First-principles data

Q: What does SevenNet-l3i5 (machine-learned potential) give for IrSn2 intermetallic (#225) (at a pressure of 4 GPa)?
A: The frequency of the lowest Γ-point optical mode (negative values denote imaginary frequencies) is 104.7 1/cm.

Q: What does GGA-PBE give for MoP2 (C2/m) (+3% biaxial strain in the (001) plane, other dimensions held)?
A: The density of states within about 0.2 eV of the Fermi energy is 0.320 states/eV per atom, the ΔE vs. the undeformed cell is 30.90 meV/atom and the direction-averaged in-plane stress σ_ip (positive for tension) is 10.39 GPa.

Q: What does PET-MAD-S 1.6 (machine-learned potential) give for In4ScAl3N8 (Cm)?
A: The volume is 13.3 Å^3/atom.

Task: estimate the HSEsol result for copper zinc oxide (CuZnO2) (#166) (at a pressure of 12 GPa).
Answer: net magnetic moment μ 0.25 μ_B/atom

Q: What does GGA-PBE give for tantalum oxide (Ta2O5) (#139) (at a pressure of 4 GPa)?
A: The volume is 18.5 Å^3/atom.
Experiment gives Ta2O5 (Pmmm) at ambient pressure a volume of 12.73 Å³/atom (diffraction).

Task: estimate the GGA-PBE result for cesium indium chloride (CsInCl4) (#137) (at a pressure of 2 GPa).
Answer: CBM effective mass 0.53 m_0

Q: What does PBE+D3(BJ) give for LiSbF2Br2 (Pmn21)?
A: The ρ is 4.552 g/cm^3, the average distance from each atom to its closest neighbor is 2.239 angstrom, the a-axis lattice constant is 3.914 angstrom, the lattice constant b is 6.657 angstrom, the unit-cell parameter c is 9.142 angstrom and the ⟨d⟩ from the Li site to its 5 NNs is 2.397 angstrom.

Task: estimate the SevenNet-0 (machine-learned potential) result for magnesium aluminum zirconium oxide (MgAl2ZrO6) (#123).
Answer: C44 86.89 GPa, Hill-averaged Poisson ratio 0.281, v_L (polycrystal) 8.776 km/s, isotropic aggregate V_S 4.842 km/s and Debye temperature from elastic constants 750.7 K

Task: estimate the PW91 result for ordered PtS0.5Se1.5 (#6).
Answer: density of states within about 0.4 eV of the Fermi energy 0.225 states/eV per atom

Task: estimate the GGA-PBEsol result for Ca3BN3 (P4/mmm).
Answer: formation enthalpy -1.16 eV per atom

Task: estimate the GGA-PBE result for praseodymium cobalt boride (PrCoB4) (#55).
Answer: volume 10.3 Å^3/atom

Task: estimate the GGA-PBE result for ordered K0.5Li0.5TaO3 (#65).
Answer: frequency of the lowest Γ-point optical mode (negative values denote imaginary frequencies) -208.9 1/cm, ε_∞ (isotropic average) 5.375 and mean long-wavelength refractive index 2.318